Calculated properties

According to DFT-PBE, Mg₅ZnO₆ (magnesium zinc oxide) (space group C2/m, no. 12) (under biaxial strain of +2% in the (001) plane, other dimensions fixed) has a computed band gap of 3.10 eV.

According to SCAN, NbMoAs₄ (niobium molybdenum arsenide) (space group Cm, no. 8) has a computed band gap of 0.00 eV.

According to DFT-r2SCAN, Cs₂KInI₆ (cesium potassium indium iodide) (space group Fm3̄m, no. 225) (under biaxial strain of +2.4% in the (001) plane, other dimensions fixed) has a computed band gap of 1.67 eV.

According to DFT-PBEsol, SrTiN₂ (strontium titanium nitride) (space group P4/nmm, no. 129) has a computed band gap of 0.70 eV. Experimentally, SrTiN2 (P4/nmm) has a band gap of 1.63 eV (polycrystal, optical absorption edge).